DFT results

Compound	Space group	Case	Functional	Remark	Result	experiment
C$_{2}$N$_{3}$Ta$_{5}$	R$\bar{3}$m	pressure: 8 GPa	DFT-r2SCAN	-	computed band gap 0.00 eV	-
BiTeI	-	sheet	PET-OMAD-S (machine-learned potential)	-	lowest optical phonon at the zone centre (negative if imaginary) 62.46 cm⁻¹	-
wurtzite SZn	-	from an initial WZ structure	GW (G0W0 from PBE)	-	computed smallest direct gap 3.217 eV	band gap 3.91 eV (2H, 2 K, gap at Gamma)
Fe	Fm$\bar{3}$m	-	DFT-r2SCAN	-	density of states at the Fermi level 0.764 states/eV per atom; mean Fermi velocity 4.651 10⁵ m/s; spin polarisation near the Fermi level -65.77 %	-
WMo2VS8	P-6m2	-	DFT (LDA)	-	density of states within about 0.4 eV of the Fermi level 0.209 states/eV per atom; largest spin moment on one atom 0.013 μB	-
ordered W$_{0.5}$Mo$_{0.5}$N	Pmm2	uniaxial [100] strain of -0.75%	DFT-r2SCAN	-	longest distance from W to its first shell of neighbours 2.189 Å; mean transverse strain 0.179 %	-
GePt$_{2}$Ru$_{2}$Si$_{3}$	Pm	-	rSCAN	doubtful: it includes the strain energy of another functional's geometry	energy of formation -0.60 eV/atom	-
CHfN$_{3}$Ti$_{3}$	Amm2	-	PET-OMat-S (machine-learned potential)	-	lowest optical phonon at the zone centre (negative if imaginary) 152.9 cm⁻¹	-
ordered NiGe$_{0.5}$Si$_{0.5}$	Pmn2$_{1}$	-	SevenNet-l3i5 (machine-learned potential)	-	lowest optical phonon at the zone centre (negative if imaginary) 116.5 cm⁻¹	-
Cu3Bi	Fm-3m	-	PET-OMat-S (machine-learned potential)	-	energy of formation 0.29 eV/atom	-
ordered TiSi$_{0.5}$Ge$_{0.5}$	C2/m	(001) plane strained biaxially by +1%	DFT-PBE	-	density of states within about 0.2 eV of the Fermi level 0.595 states/eV per atom; energy relative to the unstrained cell 1.918 meV/atom; mean in-plane stress, positive in tension 1.961 GPa	-
CaPt	P2$_{1}$3	-	DFT-r2SCAN	-	energy of formation -0.75 eV/atom	-
ordered Ge$_{0.1}$Si$_{0.9}$	Imm2	-	Tersoff (force field)	-	shear modulus (Hill average) 52.69 GPa; Young's modulus (Hill average) 133.5 GPa; Poisson's ratio (Hill average) 0.267; Vickers hardness (empirical estimate) 7.956 GPa; longitudinal speed of sound in a polycrystal 7.883 km/s; transverse speed of sound in a polycrystal 4.446 km/s	-
C$_{2}$Mo	P6$_{2}$22	-	DFT-PBE	without LO-TO splitting	top optical phonon 678 cm-1	-
CNa$_{2}$O$_{3}$	C2/m	-	DFT-r2SCAN	-	shortest distance from O to its first shell of neighbours 1.286 Å; longest distance from O to its first shell of neighbours 1.288 Å	-
ZnSiN2	R-3m	+3.6% shear strain between [0001] and [11-20]	DFT (LDA)	-	mean electron mass 0.38 m_e	-
CuO	P4$_{2}$/mmc	(001) plane strained biaxially by +1.6%	DFT-PBE	-	volume 11.6 Å³/atom	unstrained CuO (C2/c): volume 9.85 Å³/atom (diffraction)
AsNiSe	P2$_{1}$3	pressure: 4 GPa	DFT (LDA)	-	density of states within about 0.4 eV of the Fermi level 0.478 states/eV per atom	-
O$_{6}$SnSr$_{2}$Ti	I4/m	-	DFT-PBE	-	computed band gap 2.87 eV	-
Mn4InGaO7	P63/mmc	-	DFT-r2SCAN	-	net moment 0.00 μB/atom	-
KYAg10	P6/mmm	+1.6% uniaxial strain along [1-100]	DFT-PBEsol	-	mean transverse strain -0.515 %	-
4H-Ge	P6$_{3}$/mmc	-	DFT-PBE	without LO-TO splitting	top optical phonon 274 cm-1	Ge (diamond type, Fd-3m): highest zone-centre phonon 301 cm⁻¹ (Raman scattering)
As$_{2}$In$_{3}$P	Imm2	-	SevenNet-0 (machine-learned potential)	-	lowest optical phonon at the zone centre (negative if imaginary) 57.19 cm⁻¹	-
BCo$_{2}$	I4/mcm	-	DFT (LDA)	-	density of states within about 0.2 eV of the Fermi level 1.103 states/eV per atom; spin polarisation near the Fermi level -48.09 %; largest spin moment on one atom 0.833 μB	ordered moment 0.764 μB (for Co, saturation magnetization)